DFT results

Measurements on Fe3Pt (Pm-3m) find an ordered moment of 2.7 μB (for Fe).
Q: What does DFT-LDA give for L12-ordered Fe3Pt?
A: The DOS spin polarization near EF is -48.17 % and the maximum atom-resolved spin moment is 2.676 Bohr magnetons.

Task: estimate the MACE-MPA-0 (machine-learned potential) result for orthorhombic ZnGeN2 (Pna21) (+1% biaxial strain in the (001) plane).
Answer: strain energy per atom 2.830 meV per atom and mean in-plane stress σ∥ (positive = tensile) 3.760 GPa

Task: estimate the PBE+D3 result for monoclinic In2Ge2O7 (P = 6 GPa) (remark: doubtful).
Answer: reciprocal of the direction-averaged inverse hole effective mass 1.780 m0

Task: estimate the GGA-PBE result for InGaN2 (Cm) (+1% [010] uniaxial strain).
Answer: mean atomic volume 13.9 Å³ per atom

Q: What does r2SCAN meta-GGA give for Nb3WO8 (Cmmm) (biaxially strained by -1% in the (010) plane)?
A: The density of states within about 0.4 eV of the Fermi energy is 0.417 states/eV per atom, the strain energy per atom is 4.918 meV per atom and the mean in-plane stress σ∥ (positive = tensile) is -6.618 GPa.

Experiment gives In2CdSe4 (tetragonal pseudocubic, P-42m) a density of 5.54 g/cm³.
Task: estimate the GGA-PBEsol result for spinel In2CdSe4 (Fd-3m).
Answer: ρ 5.926 g/cm3, average distance from each atom to its closest neighbor 2.674 Å, cell parameter a 11.38 Å and In-site bond length averaged over the 6 nearest neighbours 2.745 Å

Task: estimate the GGA-PBE result for InAlN2 (Pmn2_1) (P = 6 GPa).
Answer: cell parameter a 3.281 Å, lattice parameter b 5.845 Å, c lattice constant 5.258 Å, ρ 5.593 g/cm3, average distance from each atom to its closest neighbor 1.940 Å and smallest first-neighbour distance of indium 2.118 Å

Task: estimate the r2SCAN meta-GGA result for ZnInGe (F-43m).
Answer: theoretical bandgap 0.00 eV

Task: estimate the HSE06 hybrid DFT result for layered perovskite LiLaTiO4.
Answer: theoretical direct band gap 4.026 eV

Task: estimate the HSE03 result for spinel Co3O4.
Answer: theoretical bandgap 2.88 eV

Q: What does GGA-PBE give for VMn3O8 (Pmmm)?
A: The longest O–neighbour distance in the first coordination sphere is 1.930 Å.

Q: What does r2SCAN meta-GGA give for KNiFeF6 (C2/c)?
A: The theoretical E_CBM − E_VBM over the mesh k-points only (may exceed the true Eg, taken as 0 if below 0.1 eV) is 1.24 eV.

Task: estimate the GGA-PBE result for Au3Cu (Pm-3m) (+1.5% biaxial strain in the (001) plane, other dimensions held).
Answer: min. optical phonon freq. at Γ (imag. as negative) 69.30 cm⁻¹

Task: estimate the GGA-PBEsol result for Al3PAs2 (P3m1).
Answer: ρ 3.282 g/cm3, average distance from each atom to its closest neighbor 2.413 Å, cell parameter a 3.967 Å, c lattice constant 9.717 Å and Al-site bond length averaged over the 4 nearest neighbours 2.430 Å

Q: What does GGA-PBE give for CdFeO2 (Pmmm)?
A: The ρ is 6.898 g/cm3, the average distance from each atom to its closest neighbor is 2.292 Å, the cell parameter a is 3.165 Å, the lattice parameter b is 3.316 Å, the c lattice constant is 4.593 Å and the Fe-site bond length averaged over the 6 nearest neighbours is 2.294 Å.

Task: estimate the PBE+U result for Gd4N2Se3 (Pnnm).
Answer: net magnetic moment μ 0.00 μB/atom